Computed values

* orthorhombic Y₃Ir₂Si₃ (Cmcm): r2SCAN meta-GGA atomic volume 19.0 Å^3/atom
* rhombohedral Li₄Fe₃GaO₈ (R3̄m): r2SCAN meta-GGA atomic volume 9.0 Å^3/atom
* orthorhombic Sc₄Pt₇Si₂ (Pbam): r2SCAN meta-GGA atomic volume 16.2 Å^3/atom
* orthorhombic cobalt chromate (Cmcm): HSE06 hybrid DFT atomic volume 12.1 Å^3/atom; vs lab value: volume 11.92 Å³/atom (diffraction)
* tetragonal Ti₂Re (I4/mmm): DFT (PBEsol) atomic volume 15.5 Å^3/atom
* tetragonal HfVGe (I4/mmm): DFT (PBEsol) atomic volume 16.1 Å^3/atom
* tetragonal LaNiGe₃ (I4mm): r2SCAN meta-GGA atomic volume 18.7 Å^3/atom
* L10 TiHg (P4/mmm): DFT-LDA atomic volume 17.3 Å^3/atom; vs lab value: volume 18.29 Å³/atom (diffraction)
* tetragonal Hf₅Ga₃ (I4/mcm): DFT (PBEsol) atomic volume 18.9 Å^3/atom; vs lab value: Hf5Ga3 (P63/mcm): volume 19.48 Å³/atom (diffraction)
* Mg2ZnS3 (Cc): r2SCAN+rVV10 atomic volume 21.4 Å^3/atom
* Zn2GeSiP4 (I-4): r2SCAN meta-GGA atomic volume 19.4 Å^3/atom
* monoclinic SiBCNH₃Cl₅ (P2₁/m): r2SCAN meta-GGA atomic volume 19.3 Å^3/atom; vs lab value: volume 18.13 Å³/atom (100 K, diffraction)